How well do first-principles methods describe BiPdTe (P213)?

Superconducting temperature
- calculated, anisotropic Eliashberg theory in PBEsol: 0.2 K
- calculated, isotropic Eliashberg theory in PBEsol: 0.2 K
- lab: 1.2 K (cobaltite type, approximate)

Band gap
- calculated, r2SCAN+SOC: 0.00 eV
- calculated, DFT-LDA: 0.00 eV
- calculated, r2SCAN meta-GGA: 0.00 eV
- calculated, HSE06 hybrid DFT: 0.00 eV
- calculated, r2SCAN+rVV10: 0.00 eV
- calculated, HSE06 with spin-orbit coupling: 0.00 eV
- calculated, DFT (PBEsol): 0.00 eV
- calculated, SCAN: 0.00 eV
- calculated, optB88-vdW: 0.00 eV
- calculated, DFT (PBE): 0.00 eV
- calculated, vdW-DF3-opt1: 0.00 eV
- lab: 0 eV (cobaltite type, a metal, no gap)

Lattice constant a
- calculated, r2SCAN meta-GGA: 6.726 Å
- lab: 6.646 Å (michenerite)
- lab: 6.642 Å

Density
- calculated, r2SCAN meta-GGA: 9.68 g/cm³
- calculated, r2SCAN+rVV10: 9.84 g/cm³
- calculated, DFT (PBE): 9.52 g/cm³
- lab: 10 g/cm³ (michenerite)